First-principles data

Experiment gives HgTe (F-43m) a volume of 34.01 Å³/atom (diffraction). LDA predicts that mercuric telluride (HgTe) in #136 has a volume of 35.2 Å³/atom.
HSE06 gives ordered Cd0.2Mg0.8O in #119 a volume of 12.7 Å³/atom.
MS-PBEl gives V2GaC MAX phase a volume of 11.8 Å³/atom.
PBEsol gives NaLiBr2 in P4/mmm a volume of 23.2 Å³/atom.
SCAN gives In1 Mo2 O8 Sc1 in #164 a volume of 17.6 Å³/atom.
HSE06 predicts that Be1 Ga1 Nb1 Os1 in #216 has a volume of 13.8 Å³/atom.
In the lab, CrN (Fm-3m) shows a volume of 8.92 Å³/atom (diffraction). BEEF-vdW gives rock-salt chromium mononitride a volume of 9.1 Å³/atom.
r2SCAN gives Ca2 P2 Sr1 in #164 a volume of 28.7 Å³/atom.